With GGA-PBEsol, we obtain for Zr$_{2}$MnPt$_{9}$ in No. 123 a transverse elastic wave velocity in the polycrystal of 2.427 km s⁻¹ and a Debye temperature (elastic) of 324.1 K. With r²SCAN, we obtain for Mo2Ag2NiAl3 in P4mm a transverse elastic wave velocity in the polycrystal of 2.953 km s⁻¹ and a Debye temperature (elastic) of 398.5 K. With HISS, we obtain for lanthanum monogermanide in No. 63 a transverse elastic wave velocity in the polycrystal of 2.728 km s⁻¹ and a Debye temperature (elastic) of 300.2 K. With SevenNet-l3i5+D3(BJ) (machine-learned potential), we obtain for MgAgAlSe$_{3}$ in No. 9 a transverse elastic wave velocity in the polycrystal of 1.782 km s⁻¹ and a Debye temperature (elastic) of 205.2 K. Calculations on lutetium monogermanide in No. 63 with HSE06 yield a transverse elastic wave velocity in the polycrystal of 2.467 km s⁻¹ and a Debye temperature (elastic) of 293.4 K. Calculations on Ga$_{2}$Al$_{4}$AsSb$_{5}$ in No. 25 with GGA-PBEsol yield a transverse elastic wave velocity in the polycrystal of 2.591 km s⁻¹, a Debye temperature (elastic) of 282.6 K and a hole effective mass (harmonic mean over directions) of 0.132 mₑ. Calculations on ordered Mg$_{0.5}$Zn$_{0.5}$Se$_{0.25}$Te$_{0.75}$ in No. 115 with GGA-PBEsol yield a transverse elastic wave velocity in the polycrystal of 1.869 km s⁻¹ and a Debye temperature (elastic) of 203.3 K. Calculations on CsFe$_{2}$As$_{2}$ in No. 139 with GGA-PBEsol yield a transverse elastic wave velocity in the polycrystal of 2.183 km s⁻¹ and a Debye temperature (elastic) of 262.8 K. When it is measured, the Debye temperature is 275 K (ThCr2Si2-type tetragonal, single crystal, calorimetric, specific heat). Calculations on ordered Hf$_{0.5}$Ti$_{0.5}$ZrO in No. 8 with MACE-MPA-0 (machine-learned potential) yield a transverse elastic wave velocity in the polycrystal of 3.032 km s⁻¹ and a Debye temperature (elastic) of 409.5 K. With r²SCAN, we obtain for Pb$_{3}$HgSSe$_{3}$ in No. 8 a transverse elastic wave velocity in the polycrystal of 1.448 km s⁻¹ and a Debye temperature (elastic) of 155.4 K. Calculations on Ag$_{3}$BiSe$_{4}$ in No. 7 with MACE-MPA-0 (machine-learned potential) yield a transverse elastic wave velocity in the polycrystal of 0.656 km s⁻¹ and a Debye temperature (elastic) of 72.39 K. With SevenNet-0 (machine-learned potential), we obtain for Sr2Ag2SeTeF2 in Cmm2 a transverse elastic wave velocity in the polycrystal of 1.639 km s⁻¹ and a Debye temperature (elastic) of 195.8 K.